DFT results

compound; symmetry; theory; V/N [Å^3/atom]; observed
tetragonal CsIr2Sb2; No. 139; r2SCAN+rVV10; 27; -
L10 CuAu; P4/mmm; r²SCAN; 15; volume = 14.39 Å³/atom (diffraction)
MgNi2Sn; Fm-3m; r²SCAN; 14; volume = 14.17 Å³/atom (diffraction)
monoclinic MgZn2Te3; No. 9; r²SCAN; 30; -